DFT results

When rhombohedral Ag₂AsO₆Ta (space group R3̄) is calculated with LDA, the electron effective mass is 0.51 electron masses.
When NiAl (space group Amm2) (started as Pm) is calculated with revPBE, the formation energy is -0.45 eV per atom. When NiAl (Pm-3m) is measured, the formation enthalpy is -28.1 kcal/mol (298 K).
When trigonal CdHgTe₂ (space group P3m1) (+1% biaxial strain in the (0001) plane) is calculated with HSE06, the calculated band gap is 0.32 eV.
When zinc-blende HfC (space group F-43m) is calculated with PBEsol, the bulk modulus is 164 GPa. As measured, HfC (B1 NaCl, Fm-3m) has a bulk modulus of 242 GPa (298 K).
We ran r²SCAN+rVV10 on cubic Fe₂Ni (space group Fm3̄m) and found that its volume is 13.5 Å³ per atom.
We ran PBE on orthorhombic CoCuNi (space group Imm2) (+3% biaxial strain in the (100) plane, other dimensions held) and found that its magnetic moment is 0.78 μB per atom.
When fcc palladium is calculated with r2SCAN, the density of states within about 0.2 eV of the Fermi level is 2.073 states/eV per atom, the mean Fermi velocity is 2.919 10⁵ m/s, the shear modulus (Hill average) is 42.71 GPa, the Young's modulus (Hill average) is 119.1 GPa, the elastic constant C11 is 218.8 GPa and the elastic constant C12 is 172.3 GPa. Measurements on Pd (Fm-3m) find a shear modulus of 44 GPa (ultrasonic pulse-echo overlap), a Young's modulus of 124 GPa (298 K), a C11 of 222.13 GPa (single crystal, 293 K, ultrasonic) and a C12 of 176 GPa (fcc, 298 K).
We ran BLYP on tetragonal Pd₂Si₂Y (space group I4/mmm) (remark: doubtful: it includes the strain energy of another functional's geometry) and found that its formation energy is -0.74 eV per atom.
We ran PBE on wurtzite CuCl (space group P63mc) and found that its calculated band gap is 0.55 eV. In the lab, CuCl (γ, F-43m) shows a band gap of 3.39 eV.
We ran PBEsol on monoclinic PtSi₄Ti₂Zr (space group Pm) (-1.5% biaxial strain in the (001) plane) and found that its density of states within about 0.2 eV of the Fermi level is 0.543 states/eV per atom, its energy relative to the unstrained cell is 3.326 meV/atom and its mean in-plane stress, positive in tension is -2.569 GPa.
We ran r2SCAN on a 2D form of niobium(IV) telluride and found that its mean distance to the nearest neighbour is 2.811 Å, its height between the outermost atoms is 3.637 Å, its lattice constant a is 3.712 Å and its mean distance from the Te site to its 3 nearest neighbours is 2.811 Å.
We ran PBE on NbP (space group I41md) (+1.5% biaxial strain in the (100) plane) and found that its volume is 16.3 Å³ per atom.
When cooperite (platinum monosulfide) (+5.4% shear strain between [110] and [001]) is calculated with LDA (remark: without LO-TO splitting), the highest zone-center phonon is 483 cm⁻¹.
We ran PBEsol on trigonal S₂SeZn₃ (space group P3m1) (-1% biaxial strain in the (0001) plane) and found that its volume is 19.9 Å³ per atom.
We ran PBEsol on rhombohedral yttrium monoaluminate (space group R3̄c) (+2% biaxial strain in the (0001) plane) and found that its volume is 10.4 Å³ per atom. In the lab, unstrained YAlO3 (P63/mmc) shows a volume of 12.34 Å³/atom (diffraction).
When tetragonal AlInN₄Sc₂ (space group P4/mmm) is calculated with PBEsol0, the calculated band gap is 2.62 eV.
We ran SevenNet-0 (machine-learned potential) on cubic YFO (space group Pm3̄m) (remark: without LO-TO splitting) and found that its highest zone-center phonon is 730 cm⁻¹.
When rhombohedral B₄Ge (space group R3̄m) is calculated with PET-OMat-S (machine-learned potential), the elastic constant C44 is 89.44 GPa.
When rhombohedral Si₂TaZr (space group R3̄m) (+2% biaxial strain in the (0001) plane) is calculated with PBEsol, the lattice constant a is 3.765 Å, the lattice constant c is 17.48 Å, the density is 7.624 g/cm³, the mean distance to the nearest neighbour is 2.593 Å, the shortest distance from Zr to its first shell of neighbours is 2.666 Å and the longest distance from Zr to its first shell of neighbours is 2.666 Å.
We ran PBE on TiVO4 (space group I-4m2) (started as Pmn21) (remark: doubtful: it includes the strain energy of another functional's geometry) and found that its formation energy is -2.64 eV per atom.
We ran PW91 on rhombohedral BiCl₁₂K₄Nb (space group R3̄m) (remark: doubtful: it includes the strain energy of another functional's geometry) and found that its formation energy is -1.59 eV per atom.
When trigonal BGa₂Sb₃ (space group P3m1) is calculated with PBEsol, the volume is 24.8 Å³ per atom.
We ran r2SCAN on monoclinic Al₃BN₆Y₂ (space group Cm) (at 1.5 GPa) and found that its electron effective mass is 0.49 electron masses.
We ran r2SCAN on orthorhombic C₃GeSn₄ (space group Amm2) and found that its volume is 19.0 Å³ per atom.
When orthorhombic B₇InP₈ (space group Pmm2) (at 3 GPa) is calculated with PBE+D3(BJ), the calculated band gap is 0.00 eV.
When Hf2CrN3 (space group P-6m2) (at 4 GPa) is calculated with LAK, the density of states within about 0.2 eV of the Fermi level is 0.412 states/eV per atom.
We ran PBE+D3(BJ) on trigonal GaIn₃S₂Se₂ (space group P3m1) (-1.5% biaxial strain in the (0001) plane) and found that its electron effective mass is 0.13 electron masses.
When orthorhombic C₂CoLu₂Rh (space group Pmmm) (+1.5% biaxial strain in the (100) plane, other dimensions held) is calculated with PBEsol, the mean distance to the nearest neighbour is 2.043 Å, the shortest distance from Lu to its first shell of neighbours is 2.437 Å and the longest distance from Lu to its first shell of neighbours is 2.494 Å.
We ran LDA on tetragonal BST 50/50 (space group I4mm) (+3% shear strain between [001] and [100]) (remark: doubtful) and found that its energy relative to the unstrained cell is 4.285 meV/atom and its shear stress is 3.822 GPa.
When half-Heusler yttrium platinum antimonide is calculated with PBEsol, the volume is 23.2 Å³ per atom. Measurements on it find a volume of 23.05 Å³/atom (diffraction).
We ran MACE-MPA-0 (machine-learned potential) on hexagonal CaRh₆Si₄Zr (space group P6/mmm) and found that its volume is 16.0 Å³ per atom.
When rhombohedral barium nickel vanadate (space group R3̄) is calculated with PW91 (remark: doubtful: it includes the strain energy of another functional's geometry), the formation energy is -2.19 eV per atom.